DFT results

## CaRu2GeAs (space group I4mm)
PET-OMat-S (machine-learned potential) results
formation energy per atom: -0.58 eV per atom

## Cu2HgGeS2Te2 (space group Fmm2)
DFT (LDA) results
formation energy per atom: -0.21 eV per atom

## Ag1 S1 Se1 Y1 (space group R3̄m, no. 166)
DFT-PBEsol results
formation energy per atom: -1.27 eV per atom

## barium calcium cadmium telluride (BaCa₃CdTe₅) (space group Cm, no. 8)
PET-OMAD-S+D3(BJ) (machine-learned potential) results
formation energy per atom: -1.37 eV per atom

## As2 Be2 Bi2 Ge1 Sn1 (space group C2, no. 5)
DFT-r2SCAN results
formation energy per atom: 0.03 eV per atom

## rhenium molybdenum selenide (ReMo₃Se₈) (space group P6̄m2, no. 187)
MS2 results
remark: doubtful: it includes the strain energy of another functional's geometry
formation energy per atom: -0.53 eV per atom

## Hf-Au-In-Ga compound Hf₄Au₄InGa₃ (space group P4̄3m, no. 215)
DFT-PBEsol results
formation energy per atom: -0.49 eV per atom

## Cd4 S7 Se1 Zn4 (space group P3m1, no. 156)
r2SCAN+SOC results
formation energy per atom: -0.86 eV per atom

## Ca2MgGa3 (space group R-3m)
PET-MAD-S 1.6 (machine-learned potential) results
formation energy per atom: -0.44 eV per atom

## Sr-Pd-Al compound SrPd₂Al (space group Pmmn, no. 59)
PET-OMat-S (machine-learned potential) results
formation energy per atom: -0.75 eV per atom

## Cu4 S7 Se1 Si2 Zn2 (space group Pm, no. 6)
TM results
remark: doubtful: it includes the strain energy of another functional's geometry
formation energy per atom: -0.50 eV per atom

## WF5 (space group C2/c)
rVV10 results
formation energy per atom: -2.57 eV per atom
expt.: WF5 (C2/m): formation enthalpy -1457 kJ/mol (alkaline hydrolysis calorimetry)

## Hg4S2SeTe (space group I-42m)
vdW-DF3-opt2 results
formation energy per atom: -0.13 eV per atom

## Cd1 S2 Se2 Zn3 (space group Pm, no. 6)
DFT-r2SCAN results
formation energy per atom: -0.87 eV per atom

## magnesium aluminum sulfide (MgAl₂S₄) (space group P4̄2m, no. 111)
r2SCAN+D3(BJ)-ATM results
formation energy per atom: -1.44 eV per atom

## MoFe2Al (space group Fm-3m)
DFT-r2SCAN results
remark: not the ground state; doubtful
formation energy per atom: 0.02 eV per atom

## vanadium carbide (V₂C) (space group P3̄1m, no. 162)
SOGGA11 results
formation energy per atom: -0.67 eV per atom
expt.: V2C (β, hexagonal, P63/mmc): formation enthalpy -147.4 kJ/mol (298 K)

## iridium boride (IrB) (space group P6₃/mmc, no. 194)
SOGGA results
formation energy per atom: -0.23 eV per atom

## HfRhPtAu (space group Pmmm)
PET-OMAD-S (machine-learned potential) results
formation energy per atom: -0.85 eV per atom

## hafnium niobium carbide (Hf₂NbC₂) (space group R3̄m, no. 166)
PET-OMAD-S (machine-learned potential) results
formation energy per atom: -0.75 eV per atom

## strontium osmium ruthenium oxide (SrOsRuO₆) (space group P312, no. 149)
DFT-HSE06 results
formation energy per atom: -1.37 eV per atom

## platinum silver boride (Pt₂AgB) (space group R3m, no. 160)
DFT-HSE06 results
remark: doubtful: it includes the strain energy of another functional's geometry
formation energy per atom: -0.20 eV per atom

## potassium rubidium selenide (KRbSe) (space group F4̄3m, no. 216)
DFT-HSE06 results
formation energy per atom: -1.17 eV per atom

## Mo-Ag compound Mo₃Ag (space group Cmmm, no. 65)
vdW-DF-cx results
formation energy per atom: 0.23 eV per atom